First-principles data

Compound, Space group, Case, Method, Remark, Result, expt.
Li4ScNbN4, "P2/m, monoclinic", -3% strain applied along the [100] axis, DFT (PBEsol), -, cell length a 5.225 angstrom; lattice constant b 3.182 angstrom; unit cell dimension c 5.521 angstrom; theoretical density 4.010 g/cm3; mean nearest-neighbour (NN) spacing 2.025 angstrom; smallest first-neighbour distance of nitrogen 1.966 angstrom, -
GaBNSb, R3m, on the lattice of AlBNSb, DFT (PBEsol), -, mean nearest-neighbour (NN) spacing 1.832 angstrom; mean distance between the gallium site and the 3 closest atoms 2.051 angstrom, -
Mg2Si, Fm-3m, -, DFT (LDA), -, polycrystalline shear modulus in the Voigt-Reuss-Hill approximation 48.17 GPa; isotropic Young's modulus in the Voigt–Reuss–Hill (VRH) scheme 113.6 GPa; elastic constant C11 123.7 GPa; elastic constant C12 26.70 GPa; elastic constant C44 47.97 GPa; polycrystalline Poisson's ratio ν (Hill average) 0.179, "shear modulus 47.6 GPa (single crystal, isotropic average of measured single-crystal elastic constants), Young's modulus 120 GPa (antifluorite), C11 121 GPa, C12 22 GPa (single crystal, 298 K, adiabatic), C44 46.4 GPa (300 K), Poisson's ratio 0.18"
TaNbSe5, "Pmn21, orthorhombic", -, MACE-MPA-0+D3(BJ) (machine-learned potential), -, formation energy per atom -0.37 eV per atom, -
zinc-blende gallium(III) phosphide, -, -, hybrid DFT (HSE06), -, calculated energy band gap 2.31 eV, band gap 2.24 eV (p-type)
TiF3 (titanium(III) fluoride), -, "free-standing 2D crystal, +1% in-plane biaxial strain", HSEsol, doubtful: this k-mesh is coarse for a metal, electron affinity 4.06 eV, -
zinc-blende gallium(III) nitride, "F-43m, cubic", -, PBE+D3(BJ), -, ε∞ (isotropic average) 6.109, "electronic permittivity 5.35 (zinc blende, single crystal, 300 K)"
L10 NiFe, -, +1% strain applied along the [001] axis, MACE-MPA-0 (machine-learned potential), -, frequency of the lowest Γ-point optical mode (negative values denote imaginary frequencies) 164.3 cm^-1, -
1T-titanium ditelluride, "P-3m1, trigonal", -1.6% equibiaxial strain in (0001), r2SCAN+D3(BJ), without LO-TO splitting, ω_max(Γ) 282 cm^-1, -
AgAlTe2 (silver aluminium telluride), "P-3m1, trigonal", +1.5% equibiaxial strain in (0001), DFT (PBEsol), without LO-TO splitting, ω_max(Γ) 271 cm^-1, -
ordered CoNiSi0.75Ge0.25, "Pm, monoclinic", -1% strain applied along the [010] axis, DFT (PBE), -, average volume per atom 11.0 A^3/atom, -
YAl2Ge2, "P-3m1, trigonal", -, PET-MAD-S 1.6 (machine-learned potential), -, formation energy per atom -0.50 eV per atom, -
Na3ClI2, "P-3m1, trigonal", +3% equibiaxial strain in (0001), SevenNet-0 (machine-learned potential), -, average volume per atom 31.5 A^3/atom, -
ordered MgTe0.5S0.5, "P4/mmm, tetragonal", -, SevenNet-l3i5 (machine-learned potential), -, average volume per atom 22.3 A^3/atom, -
GaAlO3, Pm-3m, -, DFT (PBE), -, mean density of states in a window of roughly ±0.2 eV centred on EF 0.449 states/eV per atom, -
cubic CsPbF3, Pm-3m, +2% biaxial strain in the (001) plane, DFT (LDA), -, frequency of the lowest Γ-point optical mode (negative values denote imaginary frequencies) -79.00 cm^-1, -